Computed values

Q: What does mBEEF give for a (110) slab of SnNiSc (space group F4̄3m) (6.5 Å slab)?
A: The workfunction is 3.9 eV.

Q: What does DFT (PBEsol) give for BiNbTi₅Zr (space group Amm2)?
A: The average DOS within approximately ±0.4 eV of the Fermi level is 1.222 states/eV per atom, the G_H is 39.61 GPa, the polycrystalline Young's modulus (Hill) is 106.4 GPa, the maximum zone-centre phonon frequency ω_max of the modelled cell is 255.2 cm-1, the ν_VRH is 0.343 and the longitudinal acoustic velocity (polycrystalline average) is 4.792 km/s.

Q: What does DFT (PBEsol) give for Ga₄Y (space group Imma)?
A: The lowest optical phonon frequency at Γ (imaginary shown as negative) is 63.58 cm-1.

Task: estimate the HSE06 hybrid DFT result for CaMg3C6 (space group Pm).
Answer: mean bond length at the Mg site for 5-fold coordination 2.333 angstrom and mean bond length at the Ca site for 5-fold coordination 2.473 angstrom

Q: What does PET-OMAD-S (machine-learned potential) give for a (110) slab of InAuMgCa (space group C2/m) (12.4 Å slab)?
A: The surface energy σ is 0.9 J/m2.

Q: What does r2SCAN meta-GGA give for a (101) slab of Al₄CuNi₅ (space group P4/mmm) (11.3 Å slab)?
A: The average nearest-neighbor distance is 2.418 angstrom, the extent of the slab's atomic coordinates along the surface normal is 10.50 angstrom and the minimum interatomic distance is 2.318 angstrom.

Q: What does HSE06 hybrid DFT give for the Nb_Sn defect in SnZrSe₄ (space group I4̄) (1 in every 5 substituted)?
A: The substitution energy E_sub is -0.2 eV.

Task: estimate the DFT (PBEsol) result for In₃N₂P (space group P3m1).
Answer: average DOS within approximately ±0.4 eV of the Fermi level 0.083 states/eV per atom

Q: What does PBEsol+DMFT give for Pb substituting for As (site 2 of 3) in La2VRh3As4 (space group C222) (1 in 12)?
A: The largest paramagnetic-state d-shell local moment at long times is 1.827 μ_B and the largest instantaneous d-shell moment m_inst is 2.551 μ_B.

Q: What does PET-OMat-S (machine-learned potential) give for a (112̄0) slab of Al₄RhIr₂Ti (space group R3̄m) (8.5 Å slab) (remark: not the ground state)?
A: The surface energy σ is 1.4 J/m2.

Q: What does r2SCAN meta-GGA give for a (010) slab of Al₂Ni₂CoTi (space group Cmmm) (18.6 Å slab)?
A: The average nearest-neighbor distance is 2.474 angstrom, the extent of the slab's atomic coordinates along the surface normal is 16.58 angstrom and the minimum interatomic distance is 2.405 angstrom.

Task: estimate the r2SCAN meta-GGA result for TiRu2Si (space group Fm-3m) (remark: doubtful: the gap is so narrow that the bands may be crossed or inverted).
Answer: computed E_gap 0.1 eV
As measured, it has a band gap of 0.24 eV (polycrystal).